{"compound": "LaIr2Ge2", "space_group": "P4/nmm, No. 129", "method": "r2SCAN", "volume per atom [A^3/atom]": 19}
{"compound": "CsTe4", "space_group": "P2_1/c, No. 14", "method": "HSE06", "volume per atom [A^3/atom]": 42}
{"compound": "ZnGeAsP", "space_group": "Cc", "method": "r2SCAN", "volume per atom [A^3/atom]": 21}
{"compound": "ZrZn2Ge2", "space_group": "P-3m1", "method": "r2SCAN+rVV10", "volume per atom [A^3/atom]": 18}
{"compound": "Au4Mo5O17", "space_group": "P-1", "system": "no spin", "method": "HSE06", "volume per atom [A^3/atom]": 17}
{"compound": "GeAs2O5", "space_group": "Pnma, No. 62", "method": "r2SCAN+rVV10", "volume per atom [A^3/atom]": 12}
{"compound": "sulvanite-type Cu3TaSe4", "space_group": "P-43m, No. 215", "method": "r2SCAN", "volume per atom [A^3/atom]": 23}
{"compound": "inverse perovskite Sr3GeO", "space_group": "Pnma, No. 62", "method": "r2SCAN", "volume per atom [A^3/atom]": 26, "expt.": "volume = 25.73 Å³/atom (diffraction)"}